Simulation summary

Crystal; Symmetry; System; measured; Functional; Remark; Result
Mg2In2O5; R3m; +3% uniaxial strain along [0001], other dimensions held; -; r2SCAN; -; "energy relative to the unstrained cell 7.367 meV/atom; uniaxial stress, positive in tension 5.969 GPa"
ordered Mg0.2Cd0.8S; R3m, #160; -; -; HSE06; -; "lattice constant a 4.132 Å; lattice constant c 50.57 Å; density 4.226 g/cm³; mean distance to the nearest neighbour 2.517 Å; shortest distance from Cd to its first shell of neighbours 2.539 Å; longest distance from Cd to its first shell of neighbours 2.550 Å"
ruthenium disulfide (RuS2); P4_2/mnm, #136; -; -; PBEsol; -; lowest optical phonon at the zone centre (negative if imaginary) -53.43 cm⁻¹
RbAgInF6; C2; -; -; HSE06; without LO-TO splitting; highest zone-center phonon 496 cm⁻¹
CaAu2Al; R-3m, #166; -; -; r2SCAN; -; "resistivity times mean free path, ρλ (in the basal plane) 8.286 10⁻¹⁶ Ω m²; resistivity times mean free path, ρλ (along c) 26.57 10⁻¹⁶ Ω m²"
zinc sulfate (ZnSO4); I-4, #82; -; ZnSO4 (Pnma): volume 11.48 Å³/atom (diffraction); LDA; -; volume 14.1 Å³ per atom
CZTS (Cu2ZnSnS4); P-42m, #111; -; Cu2ZnSnS4 (I-4): formation enthalpy -468 kJ/mol (at 298 K, by reaction calorimetry from simple sulphides); rev-vdW-DF2; -; formation energy -0.56 eV per atom
WMo2; P-1, #2; -; -; HSE06; -; volume 15.5 Å³ per atom
BeMgCd2Te2Se2; Cmm2, #35; -; -; r²SCAN-L; -; electron effective mass 0.17 electron masses
La2Cr4Si3GeC2; I4mm; -; -; rev-vdW-DF2; -; magnetic moment 0.32 μB per atom
Ba2NiCu; R3m, #160; -; -; HSE06; -; calculated band gap 0.00 eV
Sr2PbSiCl2; C2/c; -; -; r2SCAN; doubtful: the cell and its end members may not have kept one structure; energy of mixing from Sr3SiCl2 and Pb3SiCl2 in the Immm structure -181.7 meV/atom
Sc2SiAl; Pmma, #51; -; -; SevenNet-0 (machine-learned potential); "doubtful: it relaxed to a cell whose proportions differ from the given one's by over 8%; without LO-TO splitting"; highest zone-center phonon 266 cm⁻¹
D022 TaNi3; -; (100)-plane biaxial strain: +2.4%; -; r²SCAN-L; -; "density of states within about 0.2 eV of the Fermi level 0.396 states/eV per atom; mean Fermi velocity 4.200 10⁵ m/s; energy relative to the unstrained cell 9.668 meV/atom; mean in-plane stress, positive in tension 5.550 GPa"
TaMoRu3Pt3; P-6m2, #187; -; -; BLYP; doubtful: it includes the strain energy of another functional's geometry; formation energy -0.27 eV per atom
K3LaBr6; C2/m, #12; -; -; r2SCAN; -; "mean electronic relative permittivity 2.615; long-wavelength refractive index (mean over directions) 1.617"
ZnAlCl4; P-1, #2; -; -; LDA; -; calculated band gap 3.20 eV
Ga5As4Sb; I-4m2; -; -; GFN1-xTB (tight binding); -; volume 25.0 Å³ per atom
ordered Mg0.25Cd0.5Hg0.25Se; I-42m, #121; (001)-plane biaxial strain: +2.4%; -; PET-MAD-S 1.6 (machine-learned potential); -; "energy relative to the unstrained cell 4.178 meV/atom; mean in-plane stress, positive in tension 0.964 GPa"
BeZn3Se4; P-43m, #215; -; -; r2SCAN; -; formation energy -0.85 eV per atom
HfPt3S8; P-3m1, #164; -; -; HSE06+D3(BJ); -; calculated band gap 0.44 eV
Ta2PtPd; Cmmm, #65; -; -; PBEsol+DMFT; -; "largest lasting moment of a d shell in the paramagnet 0.017 μB; largest instantaneous moment of a d shell 0.827 μB; mass enhancement of the quasiparticles 1.008"
TiWGe2Si2; C2, #5; -; -; PBEsol+DMFT; -; "largest lasting moment of a d shell in the paramagnet 0.073 μB; largest instantaneous moment of a d shell 1.631 μB; mass enhancement of the quasiparticles 1.062"
Hf2GaN; Cm, #8; -; -; LDA; -; density of states within about 0.4 eV of the Fermi level 0.345 states/eV per atom